GeSi7 (space group R3m, No. 160), +2% (0001) biaxial strain, out-of-plane dimension fixed | DFT-LDA | mean electron effective mass 0.28 electron masses
MoSnSe4 (space group P2/m, No. 10) | r2SCAN meta-GGA (remark: doubtful: it includes the strain energy of another functional's geometry) | formation energy -0.4 eV per atom
Ge2SSe3 (space group C2), -1.6% uniaxial strain along [001] | HSE06@PBE | computed smallest direct gap 2.675 eV
Hf3CN2 (space group Immm, No. 71) | PET-OMat-S (machine-learned potential) (remark: without LO-TO splitting) | highest zone-center phonon frequency 603 cm⁻¹
orthorhombic germanium monotelluride | DFT-LDA | volume 26 Å³ per atom [lab value: GeTe (Fm-3m): volume = 26.81 Å³/atom (diffraction)]
AlBC (space group P-6m2) | DFT (PBEsol) | computed band gap 0.0 eV
Ge2CSe6 (space group C222, No. 21) | r2SCAN+D3(BJ)-ATM | volume 30 Å³ per atom
Ge3SiO8 (space group C2/m, No. 12) | DFT (PBE) | mean electron effective mass 0.27 electron masses